At the PBEsol ΔSCF, scaled to measurement level, BaTi4O9 (Pmmn) shows an estimated energy of Ce³⁺'s lowest 4f-5d absorption of 3.71 eV.
According to r²SCAN, the (010) surface of InIrO4 (P2/c) has a surface energy of 1.23 J/m2.
According to r²SCAN, the (111) facet of Fe3Pd13 (Amm2) has a surface energy of 1.55 J/m2.
According to r²SCAN, ZrTaN (P4/nmm) has an energy of formation of -1.27 eV/atom.
At the r²SCAN level, Nb2Co (I4/mcm) shows a mean energy of a set of vacancies of 2.56 eV.
At the r²SCAN+rVV10 level, MgGeBr4 (P2/m) shows a shear modulus of 11 GPa and a Young's modulus of 28 GPa.
According to the study of adsorption in HSE06 (starting from r²SCAN+rVV10's structures), the (0001) surface of Ge5Te6 (R-3m) has an adsorption energy of CO by HSE06 of 0.00 eV.
According to PBEsol, trirutile Ta2VO6 has an energy of formation of -2.69 eV/atom.
According to LDA, Mo3Al2C (P4132) has a volume of 13.0 Å³/atom.
According to HSE06, Al2Mo3O12 (Pbcn) has a calculated least direct gap of 5.34 eV.
According to r²SCAN+rVV10, BaAg2Te2 (Pnma) has an energy of formation of -0.91 eV/atom.
At the r²SCAN level, Zr4Co2Cd2In3 (Pbam) shows a volume of 19.9 Å³/atom.
At the HSEsol level, LaTaO4 (Pbca) shows a calculated band gap of 4.05 eV.
At the HSE06 level, Ca5Ga6O14 (Cmc21) shows a calculated band gap of 4.91 eV.
According to r²SCAN+rVV10, Ba2ZnSe3 (Pnma) has a density of 5.40 g/cm³, an energy above competing phases of -16 meV/atom and a cohesive energy of 4.25 eV/atom.
According to r²SCAN, the (10-11) facet of BaRu2O6 (P-31m) has an adsorption energy of H by r2SCAN of -0.92 eV, an adsorption energy of CH3 by r2SCAN of 0.26 eV and an adsorption energy of H less that of CH3 by r2SCAN of -1.17 eV.
According to r²SCAN, the (101) facet of SrRhPb (Pnma) has a surface energy of 0.67 J/m2.
According to r²SCAN, CeZnGe2 (I4/mmm) has a net moment of 0.00 μB/atom.
According to r²SCAN+rVV10, NiSi8As8S7 (P1) has a calculated band gap of 0.61 eV.
According to r²SCAN+U, UV2O6 (P-1) has a volume of 11.5 Å³/atom.
According to r²SCAN, ordered Hf2.5Zr1.5N (Ibam) has an energy of formation of -0.73 eV/atom.
At the r²SCAN level, Pd5Se4 (P2_1/c) shows a volume of 18.8 Å³/atom.
At the r²SCAN+rVV10 level, Ag2Bi4Te7 (R-3m) shows a net moment of 0.00 μB/atom.
At the r²SCAN level, the (101) facet of UCoGe (Pnma) shows an adsorption energy of whole H2O in r2SCAN of -0.81 eV.
According to r²SCAN, Ca8Y7Bi8AlSe32 (Cm) has a shear modulus of 26 GPa and a Young's modulus of 63 GPa.
According to r²SCAN+rVV10, the (001) facet of Y2CuSi (Amm2) has a surface energy of 1.01 J/m2.
At the r²SCAN level, the (201) facet of Ti2NbGe2 (P4/mbm) shows a surface energy of 2.00 J/m2.
According to HSE06+D3, CdZn4O5 (Cmc21) has a net moment of 0.00 μB/atom.
At the r²SCAN level, Hf4CN (Imma) shows a density of 12.91 g/cm³, an energy above competing phases of 52 meV/atom, a cohesive energy of 7.34 eV/atom and a states at Fermi level of 0.61 per eV per atom.
At the r²SCAN level, the (110) surface of GaAl26P27 (F-43m) shows a surface energy of 1.04 J/m2.
According to HSE06, BaGaN (P4/nmm) has a net moment of 0.00 μB/atom.
According to a learned potential, harmonic, on a structure that the potential relaxed and DFT didn't, La3Ga5SiO14 (P3) has a lowest optical phonon at Γ (negative if imaginary) by a learned potential of 65 cm⁻¹, a highest phonon at Γ without the LO shift by a learned potential of 965 cm⁻¹, a lowest phonon among the waves that double the cell (negative if imaginary) by a learned potential of 22 cm⁻¹, a most imaginary phonon (negative, or 0 if there is none) by a learned potential of 0 cm⁻¹, a top of the phonon spectrum by a learned potential of 998 cm⁻¹ and a mean phonon frequency by a learned potential of 377 cm⁻¹.